Calculated properties

## Pt₂S₂SeTe (Pm), Br-for-Se substitution, on 1 of 4 sublattice sites
PBE+D3(BJ) results
density of states within about 0.4 eV of the Fermi level: 0.314 states/eV per atom

## monoclinic digallium trisulfide, Cl-for-S substitution (site 3 of 3), on 1 of 18 sublattice sites
r²SCAN results
substitution energy: 1.0 eV

## beta-GaAlO₃
HSE06@PBE results
theoretical smallest direct gap: 5.364 eV
measured: GaAlO3 (alloy, R-3c): band gap 6.45 eV (film, XPS energy-loss onset)

## HfZr3O8 (I-42m), Nb substituting for Zr (site 1 of 2), 1 in 12
r²SCAN results
substitution energy: 3.3 eV

## gallium(III) antimonide (Cmc2₁), Sn-for-Sb substitution, -1% equibiaxial strain parallel to (101̄0), Sn doping level 12.5%
SCAN results
theoretical gap between filled and empty levels: 0.000 eV

## TaWSe₃Te (P3m1), neutral W-site vacancy, pure-element reservoirs, 24-atom supercell
PBE+D3(BJ) results
formation energy: 4.5 eV

## rocksalt scandium monocarbide (Fm3̄m)
GGA-PBEsol results
formation energy: -0.2 eV per atom

## hexagonal close-packed elemental lithium, substitutional Mg atom, on 1 of 48 sublattice sites
GGA-PBEsol results
substitution energy: -0.1 eV